First-principles data

Calculations on GeSSe [Pc] with PET-OMat-S+D3(BJ) (machine-learned potential) yield an E<sub>form</sub> of -0.33 eV atom⁻¹. With LDA, we obtain for MgZnO<sub>2</sub> [Pm] (-2.25% isotropic strain within the (001) plane) a harmonic average of the effective mass of holes over crystal directions of 1.066 m₀. Calculations on TiRu<sub>2</sub>IrO<sub>8</sub> [Pmmm] (cell parameters taken from HfRu<sub>2</sub>IrO<sub>8</sub>) with PBE yield an average nearest-neighbor distance ⟨d<sub>NN</sub>⟩ of 2.009 angstrom and a mean distance d<sub>avg</sub> of the 6 nearest atoms from the Ti site of 2.019 angstrom. With PBE, we obtain for Cs2TlBiBr6 [Fm-3m] an a-axis lattice constant of 12.10 angstrom, a density ρ of 4.349 g/cm^3, an average nearest-neighbor distance ⟨d<sub>NN</sub>⟩ of 3.186 angstrom, a distance from bismuth to the closest atom in its first coordination shell of 2.877 angstrom and a largest Bi–ligand distance in the first coordination shell of 2.877 angstrom. Calculations on IrCo<sub>3</sub>Si<sub>8</sub> [R-3m] (P = 4 GPa) with r2SCAN yield an a-axis lattice constant of 3.760 angstrom, a c-axis length of 37.96 angstrom, a density ρ of 6.363 g/cm^3, an average nearest-neighbor distance ⟨d<sub>NN</sub>⟩ of 2.277 angstrom and a mean distance d<sub>avg</sub> of the 8 nearest atoms from the Ir site of 2.443 angstrom. Calculations on TaWS<sub>4</sub> [P-6m2] with rev-vdW-DF2 yield an E<sub>form</sub> of -1.07 eV atom⁻¹. With r2SCAN, we obtain for the aluminum indium gallium antimonide AlInGa6Sb8 [F-43m] (at 2 GPa) an a-axis lattice constant of 12.24 angstrom, a density ρ of 5.550 g/cm^3, an average nearest-neighbor distance ⟨d<sub>NN</sub>⟩ of 2.640 angstrom, a distance from aluminum to the closest atom in its first coordination shell of 2.657 angstrom, a largest Al–ligand distance in the first coordination shell of 2.657 angstrom and a dilatation ΔV/V of -3.459 %. With WC, we obtain for InGaSe<sub>3</sub> [P6<sub>3</sub>/mmc] (remark: doubtful: it includes the strain energy of another functional's geometry) an E<sub>form</sub> of -0.36 eV atom⁻¹. Calculations on Sc<sub>3</sub>In<sub>2</sub>Al<sub>3</sub>N<sub>8</sub> [Cm] with LDA (remark: doubtful) yield an electron effective mass m* of 0.71 m₀. With PBE, we obtain for Ba<sub>6</sub>In<sub>5</sub>N [R-3c] (-2.4% isotropic strain within the (11-20) plane) an E(ε) − E(0) of 6.136 meV atom⁻¹ and an average in-plane stress (σ<sub>xx</sub> + σ<sub>yy</sub>)/2 (tensile > 0) of -1.069 GPa. With PBEsol, we obtain for ZrMo<sub>7</sub>Si<sub>8</sub> [Pmmm] an electronic density of states near the Fermi level (within about 0.4 eV) of 0.678 states/eV per atom. Calculations on Cu<sub>2</sub>NbSbO<sub>6</sub> [R-3] with AM05 (remark: doubtful: it includes the strain energy of another functional's geometry) yield an E<sub>form</sub> of -1.34 eV atom⁻¹. Calculations on SnGe2SiO8 [C2] with PBE yield an a-axis lattice constant of 7.253 angstrom, a lattice parameter b of 7.218 angstrom, a c-axis length of 7.517 angstrom, a density ρ of 3.545 g/cm^3, an average nearest-neighbor distance ⟨d<sub>NN</sub>⟩ of 1.728 angstrom and an angle between the a and c axes of the conventional cell of 90.06 deg. Calculations on ZnCdPbO<sub>3</sub> [P4mm] (P = 6 GPa) with rev-vdW-DF2 yield a V/N of 14.2 Å³/atom. Calculations on Pb<sub>2</sub>SbBr [P4/mmm] (cell parameters taken from Pb<sub>2</sub>SbCl) with PBE yield an average nearest-neighbor distance ⟨d<sub>NN</sub>⟩ of 3.129 angstrom and a mean distance d<sub>avg</sub> of the 6 nearest atoms from the Br site of 3.192 angstrom. Calculations on Ca<sub>5</sub>OSe<sub>4</sub> [I4/mmm] (cell parameters taken from Ca<sub>5</sub>OS<sub>4</sub>) with PBEsol yield an average nearest-neighbor distance ⟨d<sub>NN</sub>⟩ of 2.607 angstrom and a mean distance d<sub>avg</sub> of the 6 nearest atoms from the Se site of 2.796 angstrom. With LDA, we obtain for NbMo2CN2 [P3m1] (+3% shear strain between [0001] and [11-20]) an electronic density of states near the Fermi level (within about 0.2 eV) of 0.323 states/eV per atom. Calculations on Sn<sub>4</sub>S<sub>7</sub>Se [P3m1] (uniaxially strained by +3% along [0001]) with PBE+D3(BJ) yield a harmonic average of the effective mass of holes over crystal directions of 0.504 m₀, an E(ε) − E(0) of 1.491 meV atom⁻¹ and an axial stress under uniaxial loading (tensile positive) of 0.713 GPa. In the lab, LiBO2 (P21/c) shows an optical gap of 7.56 eV (vacuum-UV transmission cutoff). With PBE+D3(BJ), we obtain for lithium metaborate (LiBO<sub>2</sub>) [P3m1] a calculated energy gap of 4.00 eV. Calculations on La2PbSnSe6 [I4/m] with PBE yield an E<sub>form</sub> of -0.95 eV atom⁻¹. With PBEsol, we obtain for InGaPAs [Cm] (uniaxially strained by +0.75% along [010]) a calculated energy gap of 0.36 eV. Calculations on Ag<sub>2</sub>CuSn [Pm] (+2.4% isotropic strain within the (001) plane) with PBEsol yield an electronic density of states near the Fermi level (within about 0.2 eV) of 0.279 states/eV per atom and an average in-plane stress (σ<sub>xx</sub> + σ<sub>yy</sub>)/2 (tensile > 0) of 2.474 GPa. When YTaO4 (P2/c) is measured, the volume is 12.21 Å³/atom (diffraction). Calculations on YTaO4 [P-4m2] with LDA yield a V/N of 11.0 Å³/atom. With r2SCAN, we obtain for ZrTi<sub>3</sub>Si<sub>8</sub> [Amm2] an a-axis lattice constant of 7.176 angstrom, a lattice parameter b of 3.574 angstrom, a c-axis length of 13.89 angstrom, a density ρ of 4.282 g/cm^3, an average nearest-neighbor distance ⟨d<sub>NN</sub>⟩ of 2.503 angstrom and a distance from silicon to the closest atom in its first coordination shell of 2.359 angstrom. With PBE, we obtain for a sheet of indium monoselenide (InSe) (uniaxially strained in-plane by +2.4%, normal to a shortest lattice vector) an average nearest-neighbor distance ⟨d<sub>NN</sub>⟩ of 2.679 angstrom, a thickness t measured between outermost atomic centres of 5.337 angstrom, a distance from indium to the closest atom in its first coordination shell of 2.679 angstrom, a largest In–ligand distance in the first coordination shell of 2.818 angstrom and a resulting in-plane strain in the transverse direction of -0.594 %. Calculations on Pb<sub>2</sub>ZrSnO<sub>6</sub> [P4mm] with PBEsol yield a density ρ of 8.505 g/cm^3, an average nearest-neighbor distance ⟨d<sub>NN</sub>⟩ of 2.138 angstrom, an a-axis lattice constant of 5.795 angstrom, a c-axis length of 4.187 angstrom and a mean distance d<sub>avg</sub> of the 5 nearest atoms from the Sn site of 2.044 angstrom. Calculations on ZrNb2N3 [Immm] (+2.4% biaxial strain in the (100) plane, other dimensions held) with PBE yield a calculated energy gap of 0.00 eV. Calculations on Ta2WOs [Fm-3m] with PBEsol yield a V/N of 16.1 Å³/atom. Calculations on Bi<sub>3</sub>AlO<sub>6</sub> [Imm2] with mBJ yield a calculated minimum direct band gap of 2.365 eV. With MACE-MPA-0+D3(BJ) (machine-learned potential), we obtain for CsLaTe<sub>2</sub> [R-3m] a lowest optical phonon frequency at Γ (imaginary shown as negative) of 50.93 cm-1. Calculations on ScTi<sub>3</sub>C<sub>4</sub> [Cmmm] ((010) in-plane biaxial strain of +3%, no out-of-plane cell relaxation) with LDA yield a calculated energy gap of 0.00 eV. Calculations on GaFe<sub>3</sub>O<sub>6</sub> [R3] with PBEsol yield an E<sub>form</sub> of -1.46 eV atom⁻¹.